First-principles data

W2AlN [P63/mmc], (10-10) surface, 12.3 Å film by DFT-r2SCAN => calculated electronic band gap 0.00 eV
cubic aluminum arsenide by PBEsol+D3 => calculated electronic band gap 1.41 eV; vs experiment: band gap 2.16 eV (cubic, indirect)
Zr4MnAl7 [Amm2, no. 38] by DFT-PBEsol => calculated electronic band gap 0.00 eV
iron monoaluminide, (110) film, approx. thickness 8 Å, Ti instead of the outermost Al by RPBE => calculated electronic band gap 0.00 eV
ScInGa2Al4O12 [Pm] by DFT-PBEsol => calculated electronic band gap 2.90 eV
InAlPSb(11-20) slab [P3m1, no. 156], thickness t = 4.3 Å by DFT-PBE => calculated electronic band gap 1.55 eV
zinc chloride [R-3m, no. 166], sheet, 4L by RPBE+D3(BJ) => calculated electronic band gap 4.44 eV
ordered Mo0.5W0.5Se3 [P4cc, no. 103] by HSEsol (remark: doubtful: the step to a band edge, which was taken from another method's bands, may not hold here) => calculated electronic band gap 0.69 eV
InSb3Se3TeS2, sheet by PBE+D3 => calculated electronic band gap 0.70 eV
TlBiSSe [C2/m, no. 12] by DFT-PBE => calculated electronic band gap 0.37 eV; vs experiment: TlBiSSe (trigonal layered, hexagonal setting, S/Se disordered, R-3m): band gap 0.03 eV (2 K, infrared magneto-transmission)
Cd2HgTe3(100) slab [I-4m2, no. 119], thickness t = 7.1 Å by HSE06@PBE => calculated electronic band gap 1.76 eV
Ir2NiSi6(100) slab [I4/mmm, no. 139], thickness t = 5.9 Å by vdW-DF-cx => calculated electronic band gap 0.00 eV
Ca2ZnN2 [I4/mmm, no. 139] by PBE+D3(BJ) => calculated electronic band gap 0.69 eV; vs experiment: band gap 1.6 eV (crystalline Ca2ZnN2, powder)
ordered Si0.75Ge0.25 [P-4m2, no. 115] by PW91 => calculated electronic band gap 0.40 eV
ScVGe4 [F222], (110) surface, 6.5 Å film by DFT (LDA) => calculated electronic band gap 0.00 eV
ordered In0.5Al0.5N [Pmn2_1, no. 31] by HSE06@PBE => calculated electronic band gap 2.16 eV; vs experiment: In0.5Al0.5N (alloy, wurtzite, P63mc): optical gap 2.56 eV (film, sputtered on sapphire, degenerate n-type 10^20-10^21 cm-3, Burstein-Moss shifted)